crystal & space group & system & expt. & functional & result \\
\hline
Ba2PI & R-3m & - & - & DFT-LDA & C13 23.38 GPa; C33 45.73 GPa; C44 21.64 GPa; Poisson's ratio ν$_H$ in the Hill approximation 0.276; longitudinal acoustic velocity (polycrystalline average) 3.388 km/s; transverse elastic wave velocity in the polycrystal 1.885 km/s \\
defect chalcopyrite cadmium thiogallate & - & - & - & DFT (PBEsol) & C13 34.64 GPa; C33 58.53 GPa; C44 34.16 GPa; Poisson's ratio ν$_H$ in the Hill approximation 0.266; longitudinal acoustic velocity (polycrystalline average) 4.195 km/s; transverse elastic wave velocity in the polycrystal 2.367 km/s \\
δ-WN & P-6m2 & - & - & DFT (PBE) & C13 260.9 GPa; C33 691.5 GPa; C44 108.0 GPa; Poisson's ratio ν$_H$ in the Hill approximation 0.312; longitudinal acoustic velocity (polycrystalline average) 6.116 km/s; transverse elastic wave velocity in the polycrystal 3.197 km/s \\
C$_2$NbSi & P-4m2, #115 & - & - & DFT-LDA & C13 157.8 GPa; C33 327.5 GPa; C44 53.45 GPa; Poisson's ratio ν$_H$ in the Hill approximation 0.388; longitudinal acoustic velocity (polycrystalline average) 7.355 km/s; transverse elastic wave velocity in the polycrystal 3.144 km/s \\
alpha-beryllia & - & - & C13 88.5 GPa (at room temperature, on a single crystal), C33 494 GPa (bromellite, 298 K), C44 147.7 GPa (wurtzite, single crystal, 298 K, adiabatic), Poisson's ratio 0.26 (ceramic), longitudinal speed of sound 11.54 km/s (ceramic, 5.6% voids), transverse speed of sound 7.3 km/s & DFT (PBEsol) & C13 91.17 GPa; C33 479.9 GPa; C44 138.6 GPa; Poisson's ratio ν$_H$ in the Hill approximation 0.214; longitudinal acoustic velocity (polycrystalline average) 11.86 km/s; transverse elastic wave velocity in the polycrystal 7.159 km/s \\
NbTa$_2$ & P-3m1, #164 & - & - & r2SCAN meta-GGA & C13 151.2 GPa; C33 273.7 GPa; C44 61.73 GPa; isotropically averaged Drude plasma energy 6.843 eV; unscreened plasma energy in the basal plane 6.792 eV; ω$_p$ ∥ c 6.946 eV \\
Mg$_2$O$_3$Zn & I4/mmm, #139 & - & - & DFT (PBEsol) & C13 112.4 GPa; C33 283.2 GPa; C44 121.0 GPa; Poisson's ratio ν$_H$ in the Hill approximation 0.242; longitudinal acoustic velocity (polycrystalline average) 8.063 km/s; transverse elastic wave velocity in the polycrystal 4.704 km/s \\
CuRh$_3$ & P-6m2, #187 & - & - & DFT (PBEsol) & C13 161.5 GPa; C33 415.1 GPa; C44 73.91 GPa; isotropically averaged Drude plasma energy 6.261 eV; unscreened plasma energy in the basal plane 6.658 eV; ω$_p$ ∥ c 5.381 eV \\
CuIr$_2$W & P4/mmm, #123 & - & - & r2SCAN meta-GGA & C13 224.0 GPa; C33 357.1 GPa; C44 170.2 GPa; isotropically averaged Drude plasma energy 7.363 eV; unscreened plasma energy in the basal plane 7.896 eV; ω$_p$ ∥ c 6.159 eV \\
Mg$_2$Sb$_2$Sr & P-3m1, #164 & - & - & DFT (PBEsol) & C13 22.54 GPa; C33 67.38 GPa; C44 29.55 GPa; Poisson's ratio ν$_H$ in the Hill approximation 0.229; longitudinal acoustic velocity (polycrystalline average) 4.252 km/s; transverse elastic wave velocity in the polycrystal 2.521 km/s \\
Co$_2$CuNb & P4/mmm, #123 & - & - & DFT (PBEsol) & C13 142.1 GPa; C33 373.1 GPa; C44 82.43 GPa; isotropically averaged Drude plasma energy 2.634 eV; unscreened plasma energy in the basal plane 2.669 eV; ω$_p$ ∥ c 2.562 eV \\
B$_2$NP & I-42d, #122 & - & - & DFT (PBEsol) & C13 125.5 GPa; C33 462.1 GPa; C44 258.0 GPa; Poisson's ratio ν$_H$ in the Hill approximation 0.146; Vickers hardness predicted by an empirical model 33.95 GPa; longitudinal acoustic velocity (polycrystalline average) 12.91 km/s \\
C$_2$SiTi & P-4m2, #115 & - & - & DFT (PBEsol) & C13 139.3 GPa; C33 300.3 GPa; C44 47.15 GPa; Poisson's ratio ν$_H$ in the Hill approximation 0.364; longitudinal acoustic velocity (polycrystalline average) 8.645 km/s; transverse elastic wave velocity in the polycrystal 3.994 km/s \\
RhNiAl2 & P4/mmm & - & - & r2SCAN meta-GGA & C13 161.7 GPa; C33 253.8 GPa; C44 127.4 GPa; Poisson's ratio ν$_H$ in the Hill approximation 0.298; longitudinal acoustic velocity (polycrystalline average) 6.629 km/s; transverse elastic wave velocity in the polycrystal 3.556 km/s \\
AlAs$_2$Ga$_2$P & I-4m2, #119 & - & - & DFT (PBEsol) & C13 54.31 GPa; C33 117.0 GPa; C44 56.42 GPa; Poisson's ratio ν$_H$ in the Hill approximation 0.252; Vickers hardness predicted by an empirical model 6.739 GPa; longitudinal acoustic velocity (polycrystalline average) 5.536 km/s \\
AlCu & P6$_3$/mmc, #194 & - & - & DFT (PBEsol) & C13 79.96 GPa; C33 257.7 GPa; C44 51.34 GPa; isotropically averaged Drude plasma energy 6.271 eV; unscreened plasma energy in the basal plane 6.181 eV; ω$_p$ ∥ c 6.446 eV \\
lithium carbodiimide (Li$_2$CN$_2$) & I4/mmm, #139 & +1.5% (001) biaxial strain & - & DFT (PBEsol) & C13 41.01 GPa; C33 125.5 GPa; C44 6.69 GPa; total energy per atom referenced to zero strain 0.920 meV/atom; average of the two in-plane principal stresses (tension taken as positive) 0.955 GPa; Poisson's ratio ν$_H$ in the Hill approximation 0.357 \\
AlCoNiTa & P4mm, #99 & - & - & r2SCAN meta-GGA & C13 157.3 GPa; C33 318.0 GPa; C44 137.5 GPa; Poisson's ratio ν$_H$ in the Hill approximation 0.293; longitudinal acoustic velocity (polycrystalline average) 5.680 km/s; transverse elastic wave velocity in the polycrystal 3.071 km/s \\
GaAlO3 & R3m & - & - & PBE+D3(BJ) & C13 79.64 GPa; C33 71.13 GPa; C44 47.45 GPa; Poisson's ratio ν$_H$ in the Hill approximation 0.309 \\
L10 AuCu & P4/mmm, #123 & pressure: 12 GPa & - & DFT (PBEsol) & C13 223.2 GPa; C33 240.4 GPa; C44 102.0 GPa; Poisson's ratio ν$_H$ in the Hill approximation 0.402; longitudinal acoustic velocity (polycrystalline average) 4.294 km/s; transverse elastic wave velocity in the polycrystal 1.736 km/s \\
Ga$_2$N$_3$Sc & I-4m2, #119 & - & - & DFT (PBEsol) & C13 138.6 GPa; C33 232.2 GPa; C44 71.12 GPa; Poisson's ratio ν$_H$ in the Hill approximation 0.335; longitudinal acoustic velocity (polycrystalline average) 7.060 km/s; transverse elastic wave velocity in the polycrystal 3.521 km/s \\
NbVC & P3m1 & - & - & r2SCAN meta-GGA & C13 123.4 GPa; C33 433.9 GPa; C44 70.00 GPa; isotropically averaged Drude plasma energy 2.788 eV; unscreened plasma energy in the basal plane 2.683 eV; ρ × λ (directional average) 24.09 10⁻¹⁶ Ω m² \\
AlCuTi & I4mm, #107 & - & - & r2SCAN meta-GGA & C13 109.4 GPa; C33 185.4 GPa; C44 112.5 GPa; isotropically averaged Drude plasma energy 3.947 eV; unscreened plasma energy in the basal plane 3.618 eV; ω$_p$ ∥ c 4.535 eV \\
AlAsIn$_2$P$_2$ & I-4m2, #119 & - & - & DFT (PBEsol) & C13 54.09 GPa; C33 95.17 GPa; C44 43.47 GPa; Poisson's ratio ν$_H$ in the Hill approximation 0.291; Vickers hardness predicted by an empirical model 5.062 GPa; longitudinal acoustic velocity (polycrystalline average) 5.053 km/s \\